Simulation summary

According to HSE06@PBE, Hf2GeSiO8 (space group Pm) has a theoretical bandgap energy of 4.47 eV.
According to DFT (PBEsol), tetragonal TiSiO4 (space group I4_1md) ((100) in-plane biaxial strain of -1.5%) has a theoretical bandgap energy of 1.56 eV.
At the HSE06@PBE level, monoclinic SnSi2O6 (space group C2/c) shows a theoretical bandgap energy of 5.16 eV.
According to DFT (PBEsol), hexagonal Na3P (space group P63/mmc) has a theoretical bandgap energy of 0.44 eV.
According to DFT (PBEsol), trigonal Mg2ZnO3 (space group P-3m1) (uniaxial strain ε = +1.6% along [0001]) has a theoretical bandgap energy of 2.95 eV.
At the DFT (PBEsol) level, WMo (space group R3) (-3.6% biaxial strain in the (10-10) plane) shows a theoretical bandgap energy of 0.00 eV.
At the HSE06@PBE level, HfGeO4 (space group P-4m2) shows a theoretical bandgap energy of 2.37 eV.
Experimentally, unstrained CaMgSi (Pnma) has a band gap of 0.26 eV (photoemission). According to DFT (PBE), orthorhombic CaMgSi (space group Pnma) ((001) in-plane biaxial strain of -0.75%) has a theoretical bandgap energy of 0.00 eV.
According to RPBE, orthorhombic VTa2NbS8 (space group Pmmm) ((001) plane strained biaxially by -3%, remaining dimensions unchanged) has a theoretical bandgap energy of 0.00 eV.
At the PBE+D3 level, monoclinic Bi2AuCuS4 (space group Pm) ((001) in-plane biaxial strain of -1.5%) (remark: doubtful: so small a gap may close between the k-points) shows a theoretical bandgap energy of 0.06 eV.
At the DFT (PBE) level, orthorhombic KLiAgI3 (space group Pmm2) shows a theoretical bandgap energy of 2.48 eV.
According to AM05, monoclinic GeSi2 (space group Cm) has a theoretical bandgap energy of 0.43 eV.
According to optB88-vdW, orthorhombic Zr3TiS8 (space group Amm2) (under 1.5 GPa) has a theoretical bandgap energy of 0.47 eV.
In the lab, LaLuO3 (perovskite, Pnma) shows an optical gap of 5.6 eV. According to mBJ, LaLuO3 (space group P-3m1) has a theoretical bandgap energy of 5.06 eV.
According to r2SCAN meta-GGA, an ultrathin sheet of MoTe2 has a theoretical bandgap energy of 1.12 eV.
According to revTPSS, hexagonal SnZnSSe (space group P-6m2) has a theoretical bandgap energy of 1.32 eV.
According to HSE06@PBE, monoclinic GeSiO4 (space group P2_1/c) (+2% [001] uniaxial strain, lateral dimensions fixed) has a theoretical bandgap energy of 4.30 eV.
According to vdW-DF-C09, cubic Sr3VO4 (space group Pm-3m) has a theoretical bandgap energy of 1.05 eV.
At the SCAN level, an ultrathin sheet of ZnHgBr4 (isotropic in-plane strain of +1.2%) shows a theoretical bandgap energy of 2.23 eV.
In the lab, RbH (Fm-3m) shows an optical gap of 4.91 eV (at an unstated temperature, by optical transmission). According to HSE06 hybrid DFT, rock-salt RbH (space group Fm-3m) has a theoretical bandgap energy of 3.88 eV.
At the HSE03 level, LuGdO3 (space group P3m1) (remark: doubtful: the k-points may have missed a band edge, or a crossing of bands) shows a theoretical bandgap energy of 5.53 eV.
At the r2SCAN+D4 level, orthorhombic Li3AsO4 (space group Pmn2_1) shows a theoretical bandgap energy of 4.78 eV.
When PbO (P4/nmm) is measured, the band gap is 1.9 eV (tetragonal alpha-PbO, optical measurement). According to HSE06@PBE, α-PbO has a theoretical bandgap energy of 1.95 eV.
According to DFT-LDA, tetragonal MnAuSb (space group P4/nmm) (remark: not the ground state) has a theoretical bandgap energy of 0.00 eV.